{"formula": "PdRhBaSb2", "sg": "P4/nmm, No. 129", "case": "(100) surface plane, 9.4 Å thin film", "xc": "HSE06", "vacuum work function [eV]": 3.89}
{"formula": "Sn6Rh4Ba", "sg": "I-42m, No. 121", "xc": "vdW-DF3-opt2", "electronic DOS in a window of about ±0.4 eV centered on the Fermi energy [states/eV per atom]": 0.340}
{"formula": "VGe2", "sg": "P6222", "case": "(11-20) surface, 4.0 Å film", "xc": "PBEsol", "calculated energy gap [eV]": 0.00}
{"formula": "HgZn5S4Te2", "sg": "R3", "case": "neutral Hg-on-S antisite (site 1 of 2), 24-atom cell", "xc": "RS-DDH", "calculated widest gap in the density of states around EF [eV]": 1.440, "calculated energy of the lowest unoccupied state relative to the highest occupied state [eV]": 1.440}
{"formula": "Hf4Se7Te", "sg": "P3m1, No. 156", "case": "neutral Te self-interstitial, 36-atom simulation cell, with respect to the elemental phases", "xc": "r²SCAN+D3(BJ)", "E_form [eV]": 2.47}
{"formula": "Ga3InSe4", "sg": "Pmm2, No. 25", "case": "neutral Ga antisite on the In site, 32-atom simulation cell, with respect to the elemental phases", "xc": "HSE06+D3(BJ)", "remark": "doubtful: it includes the strain energy of another functional's geometry", "E_form [eV]": -0.03}
{"formula": "SnCd2Pb4Te7", "sg": "Cm, No. 8", "case": "neutral Cd antisite on the Pb site (site 2 of 4), simulation box of 42 atoms", "xc": "HSE06", "calculated widest gap in the density of states around EF [eV]": 0.384, "calculated energy of the lowest unoccupied state relative to the highest occupied state [eV]": 0.384}
{"formula": "Sn4PtIr", "sg": "P4/mmm, No. 123", "case": "(101) surface plane, 3.7 Å thin film", "xc": "r2SCAN", "average distance from each atom to its closest neighbor [Å]": 2.721, "film thickness t from the outermost nuclear positions [Å]": 1.650, "shortest interatomic distance [Å]": 2.702}
{"formula": "Bi2Sc6Se11S", "sg": "Pm, No. 6", "xc": "r2SCAN", "conduction-band effective mass [m_e]": 1.22}
{"formula": "IrTiGe", "sg": "P-6m2, No. 187", "xc": "HSE06", "calculated energy gap [eV]": 0.00, "lab value": "IrTiGe (Pnma): band gap = 0 eV (a metal, no gap)"}
{"formula": "CuLi4NBr2", "sg": "Immm, No. 71", "case": "(100) surface plane, 9.1 Å thin film", "xc": "TM", "vacuum work function [eV]": 3.33}
{"formula": "HgAg2GeSe3Te", "sg": "Cm, No. 8", "case": "(010) surface plane, 8.4 Å thin film", "xc": "LDA", "CBM depth below vacuum [eV]": 4.64}
{"formula": "AlPt3", "sg": "I4/mcm, No. 140", "case": "Pd substitutional on Al, substitution level 1/8", "xc": "TM", "electronic DOS in a window of about ±0.4 eV centered on the Fermi energy [states/eV per atom]": 0.749}
{"formula": "SnCaK2O4", "sg": "P2/m, No. 10", "case": "F substitutional on O (next to 1 Ca and 2 Sn), substitution level 1/16", "xc": "r²SCAN+D3(BJ)", "substitution energy E_sub [eV]": 0.11}
{"formula": "MgCuAs", "sg": "P3m1", "case": "(11-20) surface, 6.2 Å film", "xc": "HSE06", "calculated energy gap [eV]": 0.67}
{"formula": "InAlSeS", "sg": "Cm", "xc": "r2SCAN", "electronic DOS in a window of about ±0.4 eV centered on the Fermi energy [states/eV per atom]": 0.077}
{"formula": "Sn4Zn2Sr3", "sg": "C2/m, No. 12", "xc": "PBEsol", "ΔEf [eV/atom]": -0.55}
{"formula": "Y2Ba2O5", "sg": "C2/m, No. 12", "case": "(010) surface plane, 4.3 Å thin film", "xc": "PBEsol", "surface energy γ [J m⁻²]": 0.52}
{"formula": "D03 AlCu3", "case": "Pd substitutional on Al, substitution level 1/8", "xc": "LDA (VWN)", "electronic DOS in a window of about ±0.4 eV centered on the Fermi energy [states/eV per atom]": 0.272}
{"formula": "Ti2ZrHf3Ge3", "sg": "Amm2, No. 38", "xc": "MACE-MPA-0 (machine-learned potential)", "volume per atom [Å^3/atom]": 18.2}
{"formula": "InRuZr", "case": "(010)-oriented film, approximately 12 Å in thickness, {001}-oriented in the parent tetragonal frame, gallium in place of the outermost indium", "xc": "r2SCAN", "electronic DOS in a window of about ±0.2 eV centered on the Fermi energy [states/eV per atom]": 0.779}
{"formula": "ZrSiP2", "sg": "Pm, No. 6", "case": "Sn substitutional on Si, 14.3% Sn doping", "xc": "r2SCAN", "electronic DOS in a window of about ±0.4 eV centered on the Fermi energy [states/eV per atom]": 0.073}
{"formula": "SnSb2Te4", "sg": "R-3m, No. 166", "case": "vanadium substitutional on Sb, substitution level 1/8", "xc": "r²SCAN+rVV10", "substitution energy E_sub [eV]": -0.80}
{"formula": "TiNiAg", "sg": "I4mm", "case": "(110) surface, 8.9 Å film", "xc": "PBEsol", "electronic DOS in a window of about ±0.2 eV centered on the Fermi energy [states/eV per atom]": 0.582}